{"formula": "rhombohedral Ta5W2C7", "sg": "R-3m", "case": "-2% uniaxial strain along [1-100]", "xc": "DFT (PBE)", "calculated electronic band gap [eV]": 0.00}
{"formula": "GaS", "sg": "P-6m2", "case": "-1.5% biaxial strain in the (0001) plane", "xc": "PBE0", "calculated electronic band gap [eV]": 3.15, "experiment": "unstrained GaS (beta polytype, hexagonal, P63/mmc): band gap = 2.59 eV (77 K)"}
{"formula": "cubic AlCu", "sg": "Pm-3m", "case": "started as P4/mmm", "xc": "DFT (r2SCAN)", "calculated electronic band gap [eV]": 0.00, "experiment": "AlCu (C2/m): band gap = 0 eV (metallic, no gap)"}
{"formula": "tetragonal Zr2TiSiO8", "sg": "I-4m2", "case": "-2% biaxial strain in the (001) plane", "xc": "B3LYP", "calculated electronic band gap [eV]": 5.44}
{"formula": "Cd2InGa3O8", "sg": "R-3m", "xc": "DFT (PBEsol)", "calculated electronic band gap [eV]": 1.33}
{"formula": "monoclinic PdAu4Cu3Sn4", "sg": "C2/m", "case": "-1.2% uniaxial strain along [001]", "xc": "DFT (LDA)", "calculated electronic band gap [eV]": 0.00}
{"formula": "ZnSnO3", "sg": "R32", "case": "-1.2% biaxial strain in the (0001) plane", "xc": "HSE06@PBE", "calculated electronic band gap [eV]": 2.82, "experiment": "unstrained ZnSnO3 (R-3): optical gap = 3.7 eV (at an unstated temperature, by optical absorption)"}
{"formula": "orthorhombic Fe2Co3PtNi2", "sg": "Pmmm", "case": "-3% biaxial strain in the (001) plane, other dimensions held", "xc": "DFT (PBEsol)", "calculated electronic band gap [eV]": 0.00}
{"formula": "monoclinic CdMnTe2", "sg": "Cm", "xc": "PBEsol0", "remark": "doubtful: the step to a band edge, which was taken from another method's bands, may not hold here", "calculated electronic band gap [eV]": 2.83, "experiment": "CdMnTe2 (alloy, F-43m): band gap = 2.1 eV (293 K, optical absorption edge)"}
{"formula": "IrNi3Si8", "sg": "R-3m", "case": "+1.2% biaxial strain in the (0001) plane", "xc": "DFT (PBE)", "calculated electronic band gap [eV]": 0.00}
{"formula": "rutile ruthenium dioxide", "case": "-1% biaxial strain in the (001) plane", "xc": "DFT (PBEsol)", "calculated electronic band gap [eV]": 0.00, "experiment": "unstrained RuO2 (rutile, P42/mnm): band gap = 0 eV (metallic, no gap)"}
{"formula": "orthorhombic Fe2PtPd", "sg": "Cmmm", "case": "at 2 GPa", "xc": "DFT (r2SCAN)", "calculated electronic band gap [eV]": 0.00}
{"formula": "thortveitite-type indium germanate", "sg": "C2/m", "case": "+1.2% biaxial strain in the (010) plane", "xc": "DFT (PBE)", "calculated electronic band gap [eV]": 1.69, "experiment": "unstrained In2Ge2O7 (C2/m): band gap = 4.43 eV"}
{"formula": "tetragonal BaPbHf2O6", "sg": "P4/mmm", "case": "at 7.5 GPa", "xc": "HSE06@PBE", "calculated electronic band gap [eV]": 5.00}
{"formula": "orthorhombic TaTiRu2Co2", "sg": "Imm2", "xc": "TPSS", "calculated electronic band gap [eV]": 0.00}
{"formula": "β-Ga2O3", "sg": "C2/m", "case": "+2.4% biaxial strain in the (001) plane", "xc": "HSE06@PBE", "calculated electronic band gap [eV]": 3.62, "experiment": "unstrained Ga2O3 (C2/m): band gap = 4.8 eV"}
{"formula": "TaSbO5", "sg": "Pm", "xc": "PBE0@PBE", "calculated electronic band gap [eV]": 3.45}
{"formula": "rhombohedral PbBi2ZrO6", "sg": "R3", "case": "R3 order with 100% unlike pairs", "xc": "mBJ", "calculated electronic band gap [eV]": 2.97}
{"formula": "rhombohedral ordered LiTa0.5Nb0.5O3", "sg": "R-3", "case": "+1% uniaxial strain along [11-20]", "xc": "DFT (PBEsol)", "calculated electronic band gap [eV]": 2.81}
{"formula": "ScGaAl2S6", "sg": "R3", "xc": "PBE+SOC", "calculated electronic band gap [eV]": 1.69}
{"formula": "rhombohedral ScInGaAlO6", "sg": "R3", "case": "-1.5% biaxial strain in the (0001) plane", "xc": "DFT (PBE)", "calculated electronic band gap [eV]": 3.28}
{"formula": "rhombohedral ordered KTa0.5Nb0.5O3", "sg": "R3m", "xc": "PBE0@PBE", "calculated electronic band gap [eV]": 4.76, "experiment": "KTa0.5Nb0.5O3 (alloy): band gap = 3.6 eV"}
{"formula": "NaLiSc2S4", "sg": "P4/mmm", "xc": "rev-vdW-DF2", "calculated electronic band gap [eV]": 0.00}
{"formula": "monoclinic In5AlSb4As2", "sg": "Cm", "xc": "hybrid DFT (HSE06)", "calculated electronic band gap [eV]": 0.27}